* CoLiSe2 [R-3m]: DFT (PBEsol) (remark: without LO-TO splitting) highest Γ-point phonon frequency 271 cm^-1
* CdAgSb [F-43m], on the lattice of MgAgSb: DFT-LDA average DOS within approximately ±0.2 eV of the Fermi level 0.291 states/eV per atom, mean Fermi speed 9.553 10⁵ m/s
* Hg4Se3S [P-43m]: PET-OMAD-S (machine-learned potential) V/N 27.9 Å³ per atom
* B2 ZrRu [Pm-3m], -1.5% biaxial strain in the (001) plane: WC average DOS within approximately ±0.2 eV of the Fermi level 0.310 states/eV per atom, strain energy 9.069 meV atom⁻¹, mean in-plane stress (negative in compression) -5.836 GPa
* D022 Al3V [I4/mmm], +4.5% [110] uniaxial strain, lateral dimensions fixed: r2SCAN meta-GGA mean Fermi speed 2.170 10⁵ m/s, strain energy 25.85 meV atom⁻¹, uniaxial stress (tension positive) 11.91 GPa
* Mo3Al [P4/mmm]: DFT (PBEsol) calculated E_gap 0.00 eV [observed: Mo3Al (Pm-3n): band gap = 0 eV (a metal, no gap)]
* SrH2 [Fm-3m]: PET-OMAD-S (machine-learned potential) V/N 16.1 Å³ per atom [observed: SrH2 (Pnma): volume = 14.93 Å³/atom (293 K, diffraction)]
* HfZrC [R3m]: DFT (PBEsol) Debye temperature Θ_D from the average sound velocity 368.5 K